| formula | symmetry | system | expt. | theory | remark | result |
|---|---|---|---|---|---|---|
| Cu: the Cu(111) surface with 1 O and 1 Si added, structure f64cc2 | - | - | - | r2SCAN | - | energy from the start -0.14 eV |
| RbBe2F5 | P4132 | - | RbBe2F5 (P1): volume 14.31 Å³/atom (diffraction) | r2SCAN | - | volume 14.3 Å³ per atom |
| CaCuN | P42/mmc | (101) surface | - | r2SCAN+rVV10 | - | work function 2.50 eV |
| Si: silicon with 1 Pt and 1 H added, structure 1fd9b8 | - | - | - | r2SCAN | - | energy from the start -0.71 eV |
| B2 YIn (100) | #221 | - | - | PBE | - | surface energy 1.11 J/m² |
| NaLuS2 | R-3m | - | - | r2SCAN | - | density 5.03 g/cm³; energy above competing phases -176 meV/atom; cohesive energy 4.92 eV/atom |
| LaLuAg2Pb2 | #156 | - | - | r2SCAN | - | theoretical band gap 0.00 eV |
| GdRhAl4Si2 | #123 | - | - | r2SCAN | the magnetic order is undecided | largest atomic moment 7.06 μB; magnetisation 0.58 T; size of the spin polarisation at Fermi level 9 %; lead of parallel spins over the best other order 1 meV per magnetic atom |
| potassium calcium carbonate fluoride | #187 | - | - | r2SCAN | - | density 2.64 g/cm³; energy above competing phases 0 meV/atom; cohesive energy 5.47 eV/atom |
| LaPtZn | Pnma | - | - | r2SCAN | - | density 10.31 g/cm³; energy above competing phases -29 meV/atom; cohesive energy 4.67 eV/atom; states at Fermi level 0.67 per eV per atom |
| CaAuPb (110) | #216 | - | - | r2SCAN | - | work function 3.59 eV |
| Na2PbHg3Cl12 | #12 | - | - | HSE06+D3 | without LO-TO splitting | top optical phonon 348 cm⁻¹ |